- MgScPtCu (space group F-43m): HSE (remark: without LO-TO splitting) highest zone-center phonon 281 cm-1
- Cu3NbTi4 (space group P4/mmm): MACE-MPA-0 (machine-learned potential) shear modulus (Hill average) 23.42 GPa, Young's modulus (Hill average) 65.62 GPa, elastic constant C11 127.8 GPa, elastic constant C12 122.3 GPa, elastic constant C13 98.82 GPa, elastic constant C33 112.9 GPa
- MoHf2 (space group Cmcm), on the lattice of Ta2Mo: SCAN density of states within about 0.2 eV of the Fermi level 1.074 states/eV per atom
- SnZn2CuSr (space group Imm2): GGA-PBEsol density of states within about 0.2 eV of the Fermi level 0.459 states/eV per atom, shear modulus (Hill average) 30.63 GPa, Young's modulus (Hill average) 78.95 GPa, Drude plasma energy (mean over directions) 5.653 eV, resistivity times mean free path, ρλ (mean over directions) 11.91 10⁻¹⁶ Ω m², Poisson's ratio (Hill average) 0.289
- NbLuO4 (space group C2/m): r²SCAN (remark: without LO-TO splitting) highest zone-center phonon 859 cm-1
- Al3B2As4Sb (space group R3m): N12 density of states within about 0.2 eV of the Fermi level 0.104 states/eV per atom
- SnPb2SrO (space group P4/mmm): LDA volume 24.5 Å³/atom
- MoMnTa8 (space group P-1): r2SCAN+SOC density of states within about 0.2 eV of the Fermi level 0.895 states/eV per atom
- VNbMgO2F8 (space group Cm): rVV10 volume 15.1 Å³/atom
- CoCu2SiS4 (space group Pc): GGA-PBEsol (remark: not the ground state) volume 17.0 Å³/atom [measured: CoCu2SiS4 (I-42m): volume = 17.87 Å³/atom (diffraction)]
- TlPS2Se2 (space group P1), on the lattice of InPS2Se2: r²SCAN static dielectric constant 13.6
- TiZnAg2Te4 (space group I-4): AM05 (remark: doubtful: it includes the strain energy of another functional's geometry) formation energy -0.26 eV/atom